orthorhombic CdCu2GeS4 was studied in DD-r2SCANH, where its theoretical maximum gap around the Fermi energy equals 1.702 eV and its theoretical energy gap between occupied and unoccupied states equals 1.702 eV. As measured, CdCu2GeS4 (Pmn21) has a band gap of 2.05 eV (orthorhombic wurtzite-like, quoted from earlier experiment). In_Ge in ordered Sn0.4Ge0.2Si0.4 (No. 12) (substituted fraction x = 1/6) was studied in r2SCAN+rVV10, where its energy of substitution equals 0.66 eV. VHfO4 (010) (No. 14) (thickness t = 7.7 Å) was studied in HSE06, where its electron affinity (EA) equals 5.11 eV. Sb_Cd (next to 4 Te) in ordered CdS0.25Te0.75 (No. 25) (substituted fraction x = 1/16) was studied in rev-vdW-DF2 (remark: doubtful: the moment doesn't fit the electron count, so bands are partly filled on this k-mesh), where its cell spin magnetic moment equals 0.586 Bohr magnetons and its maximum site-projected spin moment equals 0.133 Bohr magnetons. Within r2SCAN+SOC, V_Ba^{0} (18-fold site) in Ga5Ba3 (No. 194) (gallium-rich, 32 atoms/cell) (remark: doubtful: it includes the strain energy of another functional's geometry) is found to have a formation enthalpy of -0.14 eV. Within PBEsol, PtSrO3 (No. 63) is found to have a cell volume per atom of 12.3 Å^3/atom. MgCs4AsP (No. 160) was studied in PBEsol, where its formation energy equals -0.37 eV per atom. Hg9Cd3Mg3P2Te13 (No. 1) (two widely spaced dopants) was studied in CHGNet 0.3.0 (machine-learned potential), where its E(pair) − E(isolated defects) equals -0.328 eV. Within HSE06, Cs3F2Cl (10-10) (No. 164) (thickness t = 3.8 Å) is found to have an electron affinity (EA) of 0.77 eV. Ge_Sn^{0} (next to 2 Ge and 2 Sn) in ordered Sn0.375Si0.125Ge0.5 (No. 38) (32 atoms per supercell, pure elements as reference) was studied in LDA (remark: doubtful: it includes the strain energy of another functional's geometry), where its formation enthalpy equals 0.02 eV. HgCu2SiTeS3 (No. 8) was studied in PET-OMAD-S (machine-learned potential), where its Voigt–Reuss–Hill shear modulus equals 25.36 GPa, its modulus of elasticity (Hill average) equals 67.75 GPa, its ω_max(Γ) of the simulation cell equals 478.9 cm⁻¹, its alloy formation enthalpy from the I-42m parent compounds Cu2HgSiTe4 and Cu2HgSiS4 equals 25.27 meV per atom, its Poisson's ratio νH in the Hill approximation equals 0.336 and its polycrystalline P-wave velocity equals 4.198 km s⁻¹. Within rVV10, SnIrS4 (No. 12) is found to have a D(E) averaged from about 0.2 eV below to about 0.2 eV above EF of 0.769 states/eV per atom, a Voigt–Reuss–Hill shear modulus of 16.93 GPa, a modulus of elasticity (Hill average) of 45.47 GPa and a Poisson's ratio νH in the Hill approximation of 0.343. Within r2SCAN, AlTa4Si (No. 124) is found to have a D(E) averaged from about 0.4 eV below to about 0.4 eV above EF of 0.549 states/eV per atom. Hg_In in ordered In0.5Ga0.5Sb (No. 21) (substituted fraction x = 1/8) was studied in PBEsol, where its energy of substitution equals 0.08 eV. Within r2SCAN+SOC, Al3Ga4Ag (010) (No. 12) (thickness t = 5.8 Å) is found to have a D(E) averaged from about 0.2 eV below to about 0.2 eV above EF of 0.357 states/eV per atom. Ca substituting for La in LaRu4B4 (P42/n) (1 in 4) was studied in HSE06, where its D(E) averaged from about 0.4 eV below to about 0.4 eV above EF equals 0.418 states/eV per atom. The (100) surface of Sb4Se3Te3 (Immm) (8.5 Å film) was studied in LDA (remark: doubtful), where its E_vac − EF equals 4.83 eV. ordered In0.75Al0.25As (11-20) (No. 156) (thickness t = 6.3 Å) was studied in LDA, where its valence band maximum below the vacuum level equals 5.38 eV. Within PBEsol, AuMn2CrN (No. 3) is found to have a lattice parameter a of 3.888 Å, a b lattice parameter of 3.857 Å and a lattice parameter c of 3.908 Å. A (0001)-oriented film of RuV2 (thickness ≈ 13 Å, indexed as {111} in the underlying cubic cell, Cr substituted for the outermost V) was studied in HISS, where its D(E) averaged from about 0.2 eV below to about 0.2 eV above EF equals 0.430 states/eV per atom. Within PBEsol, Vac_Sb^{0} in SbVO4 (No. 109) (24 atoms per supercell, pure elements as reference) is found to have a formation enthalpy of 2.14 eV. Sb_Si (site 3 of 3) in Ni3Co2Si10 (No. 139) (10% Sb-doped) was studied in PBEsol+DMFT, where its largest persistent d-electron local moment in the paramagnet equals 0.052 Bohr magnetons and its maximum instantaneous local moment of a d shell equals 1.286 Bohr magnetons. Within r2SCAN+rVV10, a two-dimensional structure of MoTiSe4 (No. 12) (2L) is found to have an E_vac − EF of 5.86 eV. Within PET-MAD-S 1.6 (machine-learned potential), PtLa2Ba (11-20) (No. 166) (thickness t = 8.4 Å) is found to have an E_surf of 0.74 J/m².